{"formula": "orthorhombic BAl3As3Sb", "sg": "Ima2", "xc": "PBE+D3(BJ)", "ΔHf [eV/atom]": -0.1}
{"formula": "hexagonal WMoS2Se2", "sg": "P-6m2", "case": "biaxially strained by -3% in the (0001) plane", "xc": "PET-OMAD-S+D3(BJ) (machine-learned potential)", "atomic volume [Å^3/atom]": 17}
{"formula": "InI", "case": "sheet, -0.8% biaxial strain in its plane", "xc": "HSEsol", "theoretical VBM–CBM gap [eV]": 2.5}
{"formula": "cubic perovskite YAlO3", "sg": "Pm-3m", "xc": "optB88-vdW", "lowest optical-branch frequency at the BZ center (negative for an imaginary mode) [cm⁻¹]": -59.84}
{"formula": "trigonal Hg2Zn2S3Se", "sg": "P3m1", "xc": "r²SCAN", "lowest optical-branch frequency at the BZ center (negative for an imaginary mode) [cm⁻¹]": 21.20}
{"formula": "Sc6Al2CN", "sg": "Fm-3m", "xc": "GGA-PBE", "remark": "without LO-TO splitting", "highest-frequency Γ mode without LO–TO splitting [cm⁻¹]": 527}
{"formula": "tetragonal SrTiO3", "sg": "I4/mcm", "xc": "DFT-LDA", "theoretical direct band gap [eV]": 1.928, "experiment": "band gap = 3.26 eV (perovskite, single crystal, 3 K, optical absorption)"}
{"formula": "orthorhombic Ag5BiS4", "sg": "Cmc2_1", "xc": "HSEsol", "theoretical direct band gap [eV]": 1.069}
{"formula": "tetragonal Pb2ZrTiO6", "sg": "P4mm", "xc": "GGA-PBE", "harmonic mean of the directional hole effective masses [mₑ]": 0.575}
{"formula": "rhombohedral Sb2Se2Te", "sg": "R-3m", "xc": "PBE+D3(BJ)", "ΔHf [eV/atom]": -0.2}
{"formula": "tetragonal TiTaCSi", "sg": "P4/mmm", "xc": "GGA-PBE", "ΔHf [eV/atom]": -0.1}
{"formula": "rhombohedral Li2TaNbO6", "sg": "R3", "xc": "GGA-PBEsol", "theoretical VBM–CBM gap [eV]": 3.4}
{"formula": "tetragonal Ba2PbSnO6", "sg": "P4/mmm", "xc": "r²SCAN", "remark": "doubtful: it includes the strain energy of another functional's geometry", "ΔHf [eV/atom]": -2.2}
{"formula": "SnGe", "sg": "I212121", "case": "-1.6% biaxial strain in the (001) plane", "xc": "GGA-PBEsol", "longest center-to-vertex distance in the Sn coordination polyhedron [Å]": 2.772, "perpendicular strain ε⊥ along the (001) normal [%]": 1.483}
{"formula": "polar orthorhombic HfO2", "sg": "Pca2_1", "xc": "r²SCAN+rVV10", "remark": "doubtful: it includes the strain energy of another functional's geometry", "ΔE vs. fluorite phase [meV atom⁻¹]": -57.08}
{"formula": "Ba2ZrTiO6", "sg": "P4/mmm", "case": "at 6 GPa", "xc": "rev-vdW-DF2", "theoretical direct band gap [eV]": 2.047}
{"formula": "monoclinic PdNiSi2", "sg": "P2_1/m", "case": "+1.5% (001) biaxial strain, out-of-plane dimension fixed", "xc": "PET-MAD-S 1.6 (machine-learned potential)", "E(ε) − E(0) [meV atom⁻¹]": 6.503, "mean in-plane stress (negative in compression) [GPa]": 5.003}
{"formula": "Cd3InPAs2", "sg": "P-6m2", "case": "on the lattice of Zn3InPAs2", "xc": "GGA-PBE", "⟨dNN⟩ [Å]": 2.535, "average first-shell bond length around the Cd site [Å]": 2.526}
{"formula": "tetragonal Mg2PbP2", "sg": "P-4m2", "xc": "PET-MAD-S 1.6 (machine-learned potential)", "remark": "without LO-TO splitting", "highest-frequency Γ mode without LO–TO splitting [cm⁻¹]": 264}
{"formula": "monoclinic Li6S2HI", "sg": "C2", "xc": "PBE+D3(BJ)", "theoretical direct band gap [eV]": 3.776}
{"formula": "cubic BaMg4La", "sg": "F-43m", "xc": "PET-MAD-S 1.6 (machine-learned potential)", "remark": "without LO-TO splitting", "highest-frequency Γ mode without LO–TO splitting [cm⁻¹]": 251}
{"formula": "HfWN2", "sg": "P-6m2", "case": "+3.38% shear strain between [0001] and [11-20]", "xc": "GGA-PBEsol", "⟨dNN⟩ [Å]": 2.150, "shortest bond length from Hf to its first coordination sphere [Å]": 2.252, "longest center-to-vertex distance in the Hf coordination polyhedron [Å]": 2.339}
{"formula": "tetragonal RbGeBr2I", "sg": "P4/mmm", "case": "under 4 GPa pressure", "xc": "PBE+D3(BJ)-ATM", "atomic volume [Å^3/atom]": 31}
{"formula": "Heusler ScPd2In", "sg": "Fm-3m", "xc": "GGA-PBE", "elastic stiffness constant C44 [GPa]": 60.50, "unscreened plasma energy averaged over polarisation directions [eV]": 5.652, "direction-averaged ρλ [10⁻¹⁶ Ω m²]": 10.11, "νH": 0.354, "aggregate compressional wave velocity VP [km/s]": 4.435, "polycrystalline shear wave velocity [km/s]": 2.106}